DFT results

[r²SCAN] K2CaPbO4 (P2/m): a-axis length = 5.912 Å, b-axis lattice constant = 3.456 Å, cell parameter along the c axis = 6.463 Å, crystal density = 5.140 g/cm³, avg. NN distance rNN = 2.357 Å, β (conventional cell) = 107.7 deg
[r2SCAN-L] 4H hexagonal Ag, (0001) in-plane biaxial strain of -1% (remark: doubtful): strain-induced change in total energy = 1.705 meV per atom
[r²SCAN] Ti4Ir (I4/m, No. 87) (remark: without LO-TO splitting): highest Γ-point phonon frequency = 279 cm⁻¹
[PBEsol] Y3GaO (Pm-3m): atomic volume = 20.0 Å³ per atom
[r²SCAN] NaAlS2 (C2/c, No. 15): atomic volume = 22.0 Å³ per atom
[PBEsol] ordered Si0.5Ge0.5O2 (P1, No. 1), (100) in-plane biaxial strain of -0.5%: atomic volume = 13.1 Å³ per atom
[HSE06] BaSrCa2Sb2O (I4mm, No. 107), (001) in-plane biaxial strain of -2.4%: calculated E_gap = 1.14 eV
[r²SCAN] Cs2K2Mg4SbAs3 (I4mm, No. 107): atomic volume = 30.9 Å³ per atom
[r²SCAN] LiAgS (Cmme, No. 67): calculated direct band gap = 2.645 eV
[r2SCAN+D3(BJ)-ATM] Li4OI2 (I4/mmm): static relative permittivity = 10.3
[PET-OMAD-S (machine-learned potential)] RhSn2 (Fm-3m, No. 225): atomic volume = 21.0 Å³ per atom [experiment: RhSn2 (I4/mcm): volume = 19.37 Å³/atom (diffraction)]
[WC] 3C-SiC (F-43m), +3% biaxial strain in the (111) plane: strain-induced change in total energy = 31.67 meV per atom, mean in-plane stress (negative in compression) = 15.49 GPa
[PBEsol] InB3As2Sb2 (R3m, No. 160): atomic volume = 18.9 Å³ per atom
[PET-OMat-S (machine-learned potential)] Cu4SiGeS6 (Cm, No. 8), in the Cu4SiGeSe6 lattice: min. optical phonon freq. at Γ (imag. as negative) = 23.38 cm⁻¹
[r²SCAN] Li2SiSSe2 (Cmc2_1, No. 36): calculated direct band gap = 2.948 eV
[MACE-MPA-0 (machine-learned potential)] K2TaNbO6 (Imm2, No. 44): enthalpy of formation = -2.71 eV atom⁻¹
[PBEsol] PbTi2O5 (Pmmn, No. 59) (remark: without LO-TO splitting): highest Γ-point phonon frequency = 858 cm⁻¹
[BLYP] Co4HfNbSi4 (Cmmm, No. 65): enthalpy of formation = -0.47 eV atom⁻¹
[PBEsol] InCdVBr6 (P312, No. 149), in the InMnVBr6 lattice: electronic DOS in a window of about ±0.2 eV centered on the Fermi energy = 0.618 states/eV per atom, spin polarization around the Fermi energy = 98.75 %, maximum spin magnetic moment on a single atom = 1.942 μ_B
[MVS] CaMgK2I6 (Pm, No. 6): electron effective mass m* = 0.52 m_e
[v2-sregTM] SrRu2GeAs (I4mm, No. 107), (001) in-plane biaxial strain of +1%: electronic DOS in a window of about ±0.2 eV centered on the Fermi energy = 0.491 states/eV per atom
[HSEsol] LiS8 (C2/m): calculated E_gap = 0.00 eV
[HSE06] SrAgCuSi2 (I-4m2, No. 119): enthalpy of formation = -0.28 eV atom⁻¹
[r2SCAN+SOC] SrAu2ZnSn (I-4m2, No. 119): enthalpy of formation = -0.57 eV atom⁻¹